At the HSE level, 2-manganese tetraphosphide (biaxial ε_∥ = +2%, (010) plane) shows a V/N of 15 Å3/atom. Experiment gives unstrained MnP4 (P-1) a volume of 14.61 Å³/atom (diffraction).
At the WC level, MgCdS2 (space group R3m) (+0.5% uniaxial strain along [0001]) shows an E_strain of 0.122 meV atom⁻¹ and a σ_uniaxial (tensile > 0) of 0.324 GPa.
At the HSE level, CaHgCl2 (space group #166) (applied [0001]–[11-20] shear of +1.12%) shows a calculated minimum direct band gap of 3.933 eV.
According to GGA-PBEsol, tetragonal scheelite bismuth vanadate has a calculated E_gap of 2.1 eV.
According to r2SCAN+D4, Ba2ZnH6 (space group #164) ((0001) in-plane biaxial strain of +2.4%, no out-of-plane cell relaxation) has an E_strain of 5.666 meV atom⁻¹ and an average in-plane stress (tensile positive) of 2.739 GPa.
At the HSE level, ZrTi2AgN (space group P4/mmm) shows an E_form of -0.8 eV atom⁻¹.
At the RPA@r2SCAN level, AsSCl (space group #186) (remark: doubtful: it includes the strain energy of another functional's geometry) shows an E_form of -0.4 eV atom⁻¹.
According to GGA-PBEsol, copper gallium sulfide (space group #194) has a bulk modulus B of 77 GPa. Experimentally, CuGaS2 (gallite, I-42d) has a bulk modulus of 96 GPa (isothermal, static compression).